{"compound": "hexagonal Ni3Sb", "space_group": "P63/mmc", "system": "external pressure of 15 GPa", "method": "r2SCAN", "cell volume per atom [Å^3/atom]": 11.7, "measured": "Ni3Sb (Pmmn) at ambient pressure: volume = 13.02 Å³/atom (diffraction)"}
{"compound": "tetragonal Ga3PAs2", "space_group": "I-4m2", "method": "r2SCAN", "cell volume per atom [Å^3/atom]": 21.9}
{"compound": "trigonal Zn7PbSe7Te", "space_group": "P3m1", "method": "r2SCAN", "cell volume per atom [Å^3/atom]": 25.1}
{"compound": "rhombohedral GaIn3AlN5", "space_group": "R3m", "system": "-2.25% strain applied along the [11-20] axis", "method": "r2SCAN", "cell volume per atom [Å^3/atom]": 13.5}
{"compound": "double perovskite Ca3WO6", "system": "external pressure of 3 GPa", "method": "PET-MAD-S 1.6 (machine-learned potential)", "cell volume per atom [Å^3/atom]": 12.5, "measured": "Ca3WO6 (P21/c) at ambient pressure: volume = 12.91 Å³/atom (diffraction)"}
{"compound": "rhombohedral Hg2Zn3S5", "space_group": "R3m", "system": "-3% strain applied along the [1-100] axis", "method": "HSE06", "cell volume per atom [Å^3/atom]": 22.0}
{"compound": "monoclinic Na4Y2ScInS8", "space_group": "C2/m", "method": "PBEsol", "cell volume per atom [Å^3/atom]": 21.2}
{"compound": "trigonal Cd2Al2Se3Te2", "space_group": "P-3m1", "system": "-3% (0001) biaxial strain", "method": "rev-vdW-DF2", "cell volume per atom [Å^3/atom]": 26.4}
{"compound": "monoclinic Sc2As2Se3Te3", "space_group": "Pm", "system": "external pressure of 4 GPa", "method": "r2SCAN", "cell volume per atom [Å^3/atom]": 24.4}
{"compound": "tetragonal MgHgSe2", "space_group": "I-42d", "method": "r²SCANh", "cell volume per atom [Å^3/atom]": 27.6}
{"compound": "trigonal InGa5PSb5", "space_group": "P3m1", "method": "PBEsol", "cell volume per atom [Å^3/atom]": 28.1}
{"compound": "scheelite-type ZrSiO4", "method": "rigid-ion Morse (force field)", "cell volume per atom [Å^3/atom]": 9.9, "measured": "volume = 9.81 Å³/atom (diffraction)"}
{"compound": "RuRhNiCo", "space_group": "Cmm2", "method": "PBEsol", "cell volume per atom [Å^3/atom]": 12.4}
{"compound": "hexagonal TiNi6Ge6", "space_group": "P6/mmm", "method": "PBEsol", "cell volume per atom [Å^3/atom]": 12.8}
{"compound": "trigonal Al6N4PAs", "space_group": "P3m1", "method": "SevenNet-0 (machine-learned potential)", "remark": "doubtful: it relaxed to a cell whose proportions differ from the given one's by over 8%", "cell volume per atom [Å^3/atom]": 13.2}
{"compound": "monoclinic C5H11NO5", "space_group": "Cc", "system": "external pressure of 4 GPa", "method": "HSE06+D3", "cell volume per atom [Å^3/atom]": 7.1, "measured": "C5H11NO5 (Cc) at ambient pressure: volume = 8.36 Å³/atom (122 K, diffraction)"}
{"compound": "SrAg2Si2", "space_group": "I4/mmm", "system": "+2% biaxial strain in the (001) plane", "method": "PET-OMAD-S (machine-learned potential)", "cell volume per atom [Å^3/atom]": 20.0, "measured": "unstrained SrAg2Si2 (I4/mmm): volume = 20.11 Å³/atom (diffraction)"}
{"compound": "C6H4S4", "space_group": "P-1", "method": "PET-OMat-S+D3(BJ) (machine-learned potential)", "cell volume per atom [Å^3/atom]": 14.1, "measured": "volume = 14.46 Å³/atom (100 K, diffraction)"}
{"compound": "tetragonal Ba2MgF6", "space_group": "I4/mmm", "method": "r2SCAN", "cell volume per atom [Å^3/atom]": 14.7}
{"compound": "hexagonal ZrMn6GaPb5", "space_group": "P-6m2", "method": "optPBE-vdW", "remark": "not the ground state", "cell volume per atom [Å^3/atom]": 18.6}
{"compound": "rhombohedral SrNiPdSi", "space_group": "R3m", "method": "PBEsol", "cell volume per atom [Å^3/atom]": 19.4}
{"compound": "triclinic C22H24S2", "space_group": "P-1", "method": "r²SCAN+D3(BJ)", "cell volume per atom [Å^3/atom]": 9.1, "measured": "volume = 9.79 Å³/atom (300 K, diffraction)"}
{"compound": "monoclinic Au2I4BrCl", "space_group": "Pm", "method": "PBEsol", "cell volume per atom [Å^3/atom]": 34.9}
{"compound": "orthorhombic NbMoCo3Al3", "space_group": "Pmm2", "method": "HSE06", "cell volume per atom [Å^3/atom]": 14.0}